Computed values

According to DFT-r2SCAN, face-centered cubic nickel has a volume of 10.5 A^3/atom. Measurements on Ni (Fm-3m) find a volume of 10.94 Å³/atom (diffraction).

At the DFT-PBEsol level, monoclinic ordered Al0.75Ga0.25P (space group Cm) (+3.6% strain along [010], no Poisson relaxation) (remark: without LO-TO splitting) shows a highest optical phonon frequency at Γ of 416 1/cm.

According to PBE+D3, monoclinic soda ash (Na2CO3) (space group C2/m) (+3% strain along [001], no Poisson relaxation) has a hole effective mass (harmonic mean over directions) of 2.886 m₀, a ΔE vs. the undeformed cell of 2.110 meV/atom and a σ_uniaxial (tensile > 0) of 1.887 GPa.

According to HSE06@PBE, monoclinic HfPtS2Se2 (space group Pm) (uniaxial strain ∥ [010]: -2%) has a computed direct gap Eg,dir of 1.166 eV.

At the MACE-MPA-0 (machine-learned potential) level, rock-salt zinc telluride (space group Fm-3m) shows a volume of 23.9 A^3/atom. In experiments on ZnTe (F-43m), the volume is 28.08 Å³/atom (diffraction).

According to DFT-PBE, rock-salt SnSb (space group Fm-3m) has a compression modulus of 51 GPa.

According to DFT (LDA), orthorhombic VTiSi2 (vanadium titanium silicide) (space group Cmmm) has a computed band gap of 0.00 eV.

According to PBE0@PBE, ZnSnO3 (space group C2/m) (at 1.5 GPa) has a computed direct gap Eg,dir of 3.152 eV. Experiment gives ZnSnO3 (R-3) at ambient pressure a band gap of 3.7 eV (powder, optical absorption).

At the DFT-r2SCAN level, cubic K2SiF6 (space group Fm-3m) (+1.5% uniaxial strain along [111]) shows a static relative permittivity of 5.1.

According to DFT-r2SCAN, rhombohedral AgNiAsCl (space group R3m) (pressurized to 10 GPa) has an average DOS within approximately ±0.2 eV of the Fermi level of 0.518 states/eV per atom and a mean carrier speed at the Fermi energy of 3.436 10⁵ m/s.

According to MACE-MPA-0 (machine-learned potential), AlB2-type scandium diboride (space group P6/mmm) (uniaxial strain ∥ [1-100]: -1.5%) has a lowest optical phonon frequency at Γ (imaginary shown as negative) of 371.8 1/cm.

At the rev-vdW-DF2 level, tetragonal GeScInTe4 (space group I-4m2) shows a computed band gap of 0.00 eV.

According to PBE+U, KNaVF6 (space group F-43m) has a volume of 16.3 A^3/atom.

At the HSE06@PBE level, monoclinic ordered ZnS0.75Se0.25 (space group Pm) shows a computed direct gap Eg,dir of 2.990 eV.

According to DFT-PBEsol, orthorhombic Ba3Al2Si2 (barium aluminum silicide) (space group Immm) (under biaxial strain of -3% in the (100) plane) has a volume of 29.0 A^3/atom. In experiments on unstrained Ba3Al2Si2 (Immm), the volume is 29.86 Å³/atom (diffraction).

At the DFT-r2SCAN level, monoclinic Ni-Cu-Sn compound Ni3Cu3Sn2 (space group Pm) shows an average DOS within approximately ±0.2 eV of the Fermi level of 0.488 states/eV per atom.